Simulation summary

Within GGA-PBEsol, a v_Ga^× center in Mn6InGaC2 (space group Fm-3m) (calculated in a cell of 40 atoms) is found to have a density of states within about 0.4 eV of the Fermi level of 0.867 states/eV per atom, a spin polarisation near the Fermi level of -20.48 %, a net spin moment of the cell of 38.97 μB and a largest spin moment on one atom of 1.859 μB. Within GGA-PBE, Ge2Si4C (space group Cm) is found to have a density of states within about 0.4 eV of the Fermi level of 0.068 states/eV per atom. Within GGA-PBE, a ZrWN2(11-20) slab (space group P-6m2) (5.5 Å thick layer) is found to have a work function of 2.79 eV. NiPb3P4 (space group I-42m) was studied in MACE-MPA-0 (machine-learned potential), where its elastic constant C44 equals 6.85 GPa. Within GGA-PBEsol, a CsCl-type MgSc(110) slab (7.6 Å thick layer) is found to have a mean distance to the nearest neighbour of 3.032 Å, a distance between the film's outermost nuclei of 5.108 Å and a shortest distance between two atoms of 2.974 Å. a CsCl-type PdAl(110) slab (10.9 Å thick layer) was studied in r²SCAN, where its work function equals 4.88 eV. Within GGA-PBE, NbSb2O7F (space group Cmmm) is found to have a theoretical band gap of 0.00 eV. A 2D slab of β-HfNBr (layer number N = 1) was studied in r2SCAN+rVV10, where its ionization energy equals 6.56 eV. a C14 TaCr2(10-10) slab (4.2 Å thick layer) was studied in PET-OMat-S (machine-learned potential), where its surface energy equals 3.14 J/m2. Within PET-OMat-S (machine-learned potential), TiMoSi4 (space group F222) is found to have a volume of 13.8 Å³/atom. As substituting for S in Zn2SSe (space group Pmn21) (25% As) was studied in GGA-PBEsol, where its theoretical widest gap near the Fermi level equals 0.906 eV and its theoretical gap between filled and empty levels equals 0.000 eV. Within AM05, a neutral H interstitial in 3C-SiC (space group F-43m) (54-atom cell, C-rich) (remark: doubtful: it includes the strain energy of another functional's geometry) is found to have a formation energy of 2.35 eV. A neutral Cu vacancy in CuC2N2S2 (space group P-1) (28-atom cell) was studied in PBE+D3(BJ), where its density of states within about 0.4 eV of the Fermi level equals 0.350 states/eV per atom. A v_Ti^× center in TiN (32-atom supercell, N-rich conditions) was studied in PET-MAD-S 1.6 (machine-learned potential), where its formation energy equals -0.72 eV. A Sn_Ga center in beta-GaN (1 in every 16 substituted) was studied in GGA-PBEsol, where its lattice constant a equals 4.544 Å, its mean distance from the doped site to its 4 nearest neighbours equals 2.082 Å and its change in volume per atom equals 2.987 %. a Ca2OsH6(111) slab (space group Fm-3m) (12.4 Å thick layer) was studied in r²SCAN, where its ionization energy equals 3.92 eV. Si was studied in AM05, where its bulk modulus equals 93 GPa. In the lab, it shows a bulk modulus of 98 GPa (cubic diamond, 298 K). a β-HgS(110) slab (4.2 Å thick layer) was studied in GGA-PBEsol, where its surface energy equals 0.18 J/m2. The (001) surface of pyrite-type SnO2 (space group Pa-3) (10.2 Å film) was studied in LDA, where its ionization energy equals 7.70 eV. When SnO2 (rutile, P42/mnm) is measured, the ionisation energy is 8.5 eV. Within GGA-PBE, a C_N center in InN (with 12.5% carbon) is found to have a lattice constant a of 3.586 Å, a lattice constant c of 5.839 Å, a mean distance from the doped site to its 4 nearest neighbours of 2.195 Å and a change in volume per atom of 1.025 %. The (0001) surface of Rh2O3 (space group R-3c) (9.2 Å film) was studied in GGA-PBEsol, where its surface energy equals 1.52 J/m2. Within rSCAN, a Fe_W center in Ta2WMo2C5 (space group P3m1) (1 in every 4 substituted) (remark: doubtful: it includes the strain energy of another functional's geometry) is found to have a substitution energy of 2.12 eV. Within LDA, TiCu6Al (space group Pmm2) is found to have a volume of 11.9 Å³/atom. Within GGA-PBE, a FeCoPd2(110) slab (space group Pmmm) (4.4 Å thick layer) is found to have a mean distance to the nearest neighbour of 2.501 Å, a distance between the film's outermost nuclei of 2.337 Å and a shortest distance between two atoms of 2.382 Å.